{"formula": "InGaN2", "sg": "P3m1", "case": "at 6 GPa", "xc": "PBE0@PBE", "theoretical electronic band gap [eV]": 2.17, "expt.": "In0.5Ga0.5N (alloy, wurtzite, P63mc): band gap = 1.75 eV (film, 295 K, optical absorption)"}